[r²SCAN] O6SnV2(10-11) surface in P-31m: surface energy per unit area = 0.92 J/m²
[r²SCAN] LaNi2Al3 in Cmcm: enthalpy of formation = -0.65 eV/atom
[r2SCAN+rVV10] As2Zn in I4_1/amd: volume = 22.4 Å3/atom; vs experiment: As2Zn (P21/c): volume = 23.29 Å³/atom (diffraction)
[r²SCAN] Nb7S8 in P3m1 (remark: the magnetic order is undecided): magnetization M = 0.00 μ_B/atom
[r2SCAN+DMFT at 600 K] CrN2Zr in Pnma, double counting: following, bands: r2scan, kelvin: 600: magnetic-ion contribution to the states at the poorer edge of the DMFT gap (0 if there is no gap or a wide band sets it) = 0.00 %
[r²SCAN] MgSn2O5 in Cmcm: mean discharge potential against lithium with a lower cut-off of 1.5 V = 1.96 V, gravimetric Li capacity (1.5 V lower cut-off) = 209 mAh/g, relative volume change upon reaction with lithium down to 1.5 V = 15 %, share of the capacity that could be charge-compensated by complete reduction of tin = 100 %
[r²SCAN] CaMgPd in Pnma: theoretical band gap = 0.00 eV
[HSE] ErF6Rb3 in Fm-3m (remark: 4f levels left out): theoretical E_g^dir = 7.94 eV
[r²SCAN] PTi in I4_1md (remark: the magnetic order is undecided): magnetization M = 0.37 μ_B/atom
[r2SCAN+rVV10] KNaS2O7 in P-1, (001) surface: surface energy per unit area = 0.32 J/m²
[r²SCAN] Y3Au4Zn2 in Amm2, (120) surface: surface energy per unit area = 1.18 J/m²
[revTPSS] Fe4NbTi5 in R-3m: D_calc = 6.89 g/cm3, DOS(E_F) = 0.94 per eV per atom
[r²SCAN] cubic CaF6Zr in Fm-3m: modulus of elasticity in shear = 24 GPa, Young's modulus of elasticity = 64 GPa
[rev-vdW-DF2] GeHfTe4 in Cmc2_1: volume = 29.4 Å3/atom; vs experiment: volume = 29.03 Å³/atom (290 K, diffraction)
[AFQMC on cohesion (with the RPA's size correction)] CsO2Sb in C2/c: auxiliary-field QMC cohesive energy E_coh = 3.90 eV/atom, correlation share of E_coh = 53 %
[HSE] H4Li3Rh in Cmcm: theoretical band gap = 1.02 eV